TlAlPAs (space group No. 156), on the lattice of InAlPAs; PET-MAD-S 1.6+D3(BJ) (machine-learned potential); elastic constant C44 22.14 GPa; Poisson's ratio (Hill average) 0.336; longitudinal speed of sound in a polycrystal 4.384 km/s; transverse speed of sound in a polycrystal 2.181 km/s; elastic Debye temperature 252.8 K
HfZrNbN3 (space group No. 107); MACE-MPA-0 (machine-learned potential); elastic constant C44 80.75 GPa; Poisson's ratio (Hill average) 0.320; longitudinal speed of sound in a polycrystal 6.726 km/s; transverse speed of sound in a polycrystal 3.458 km/s; elastic Debye temperature 507.8 K
ThOS (space group No. 129); SevenNet-l3i5 (machine-learned potential); elastic constant C44 49.40 GPa; Poisson's ratio (Hill average) 0.308; longitudinal speed of sound in a polycrystal 4.829 km/s; transverse speed of sound in a polycrystal 2.542 km/s; elastic Debye temperature 323.2 K
RbClF2 (space group No. 166); PET-MAD-S 1.6 (machine-learned potential); elastic constant C44 13.67 GPa; Poisson's ratio (Hill average) 0.286; longitudinal speed of sound in a polycrystal 3.470 km/s; transverse speed of sound in a polycrystal 1.901 km/s; elastic Debye temperature 236.4 K
B2NP (space group No. 187); rev-vdW-DF2; elastic constant C44 9.01 GPa; Poisson's ratio (Hill average) 0.293
CoPtNi2 (space group No. 166); EAM (force field); elastic constant C44 54.86 GPa; Poisson's ratio (Hill average) 0.353; longitudinal speed of sound in a polycrystal 4.492 km/s; transverse speed of sound in a polycrystal 2.141 km/s; elastic Debye temperature 314.2 K
Ge3C (space group P-4m2); vdW-DF; elastic constant C44 68.25 GPa; Poisson's ratio (Hill average) 0.203; Vickers hardness (empirical estimate) 8.127 GPa; longitudinal speed of sound in a polycrystal 5.360 km/s; transverse speed of sound in a polycrystal 3.273 km/s; elastic Debye temperature 403.3 K
FePtPd6 (space group No. 123); MACE-MPA-0 (machine-learned potential); elastic constant C44 96.65 GPa
ordered AlAs0.5Sb0.5 (space group No. 160); PET-MAD-S 1.6 (machine-learned potential); elastic constant C44 29.55 GPa
W; DFT-LDA; elastic constant C44 150.5 GPa; Poisson's ratio (Hill average) 0.294; longitudinal speed of sound in a polycrystal 5.258 km/s; transverse speed of sound in a polycrystal 2.838 km/s; elastic Debye temperature 379.2 K; vs measured: C44 = 160 GPa (bcc), Poisson's ratio = 0.28 (bcc), longitudinal speed of sound = 5.22 km/s (ultrasonic), transverse speed of sound = 2870 m/s (bcc), Debye temperature = 400 K (calorimetric, low-temperature limit)
TiO2 (space group No. 136), on the lattice of SnO2; PET-MAD-S 1.6 (machine-learned potential); elastic constant C44 95.45 GPa; Poisson's ratio (Hill average) 0.196; longitudinal speed of sound in a polycrystal 7.950 km/s; transverse speed of sound in a polycrystal 4.891 km/s; elastic Debye temperature 700.2 K; vs measured: unstrained TiO2 (P42/mnm): C44 = 124 GPa, Poisson's ratio = 0.28 (296 K, purity 99.6%, sample density 4.01 g/cm3), longitudinal speed of sound = 9.26 km/s (Voigt-Reuss-Hill average of measured elastic constants); unstrained TiO2 (rutile, P42/mnm): transverse speed of sound = 5400 m/s (average value), Debye temperature = 760 K
Mo2RuCo (space group P4/mmm); MACE-MPA-0 (machine-learned potential); elastic constant C44 118.6 GPa; Poisson's ratio (Hill average) 0.329; longitudinal speed of sound in a polycrystal 6.057 km/s; transverse speed of sound in a polycrystal 3.058 km/s; elastic Debye temperature 423.6 K
palladinite (PdO); GGA-PBEsol; elastic constant C44 28.58 GPa; Poisson's ratio (Hill average) 0.407; longitudinal speed of sound in a polycrystal 5.296 km/s; transverse speed of sound in a polycrystal 2.093 km/s; elastic Debye temperature 306.1 K
Ga3Al3AsSb5 (space group No. 156); PET-OMAD-S (machine-learned potential); elastic constant C44 24.81 GPa; Poisson's ratio (Hill average) 0.270; Vickers hardness (empirical estimate) 4.202 GPa; longitudinal speed of sound in a polycrystal 4.271 km/s; transverse speed of sound in a polycrystal 2.399 km/s; elastic Debye temperature 262.1 K
ZrMoN2 (space group P-3m1); PET-OMat-S (machine-learned potential); elastic constant C44 183.6 GPa
BiMnO2S (space group No. 99); MACE-MPA-0 (machine-learned potential) (remark: doubtful: it relaxed to a cell whose proportions differ from the given one's by over 8%); elastic constant C44 24.51 GPa; Poisson's ratio (Hill average) 0.326; longitudinal speed of sound in a polycrystal 4.855 km/s; transverse speed of sound in a polycrystal 2.465 km/s; elastic Debye temperature 324.0 K